First-principles data

| crystal | space group | theory | calculated E_g (direct) [eV] | measured |
|---|---|---|---|---|
| cubic perovskite PbSnO3 | Pm-3m, #221 | LAK | 3.457 | PbSnO3 (Fd-3m): band gap = 2.8 eV (powder, UV-vis diffuse reflectance) |